Simulation summary

Compound; Space group; Functional; Remark; Volume per atom [Å³ per atom]; experiment
kotulskite (PdTe); -; SOGGA; -; 21; volume = 21.17 Å³/atom (diffraction)
orthorhombic Cd1 Cl3 F1 Rb2; Immm, No. 71; PET-MAD-S 1.6 (machine-learned potential); -; 28; -
trigonal Br1 Sb1 Se1; P3m1, No. 156; r²SCAN+D3(BJ); -; 30; -
beta-Zn2V2O7; C2/m; DFT (LDA); -; 12; volume = 12.71 Å³/atom (diffraction)
TaVRuAl; F-43m; PET-OMat-S (machine-learned potential); -; 15; -
Mo2S3Te; P2/m; rVV10; -; 20; -
trigonal Al1 Ga4 In1 N6; P3, No. 143; DFT (PBEsol); -; 12; -
monoclinic Al3 Sc2 Si2; C2/m, No. 12; DFT (r2SCAN); -; 17; -
rhombohedral Mn3 Si1; R-3m, No. 166; hybrid DFT (HSE06); doubtful; 16; Mn3 Si1 (Fm-3m): volume = 11.67 Å³/atom (diffraction)
monoclinic Ni1 O4 V1; C2/m, No. 12; DFT (r2SCAN); doubtful; 11; -
trigonal Ca2 Cl2 O1; P-3m1, No. 164; MACE-MPA-0+D3(BJ) (machine-learned potential); -; 21; -
Na2TlAs; P21/m; DFT (PBEsol); -; 25; -
triclinic Ag2 Hg1 S2 Se2 Sn1; P1, No. 1; DFT (PBEsol); -; 26; -
cubic Al1 Cu1 Ir1 Ti1; F-43m, No. 216; DFT (PBEsol); -; 14; -
tetragonal Ge1 Te3; P4/mmm, No. 123; SG4; -; 28; -
NiB; Pnma; DFT (PBEsol); -; 8; NiB (Cmcm): volume = 8.02 Å³/atom (diffraction)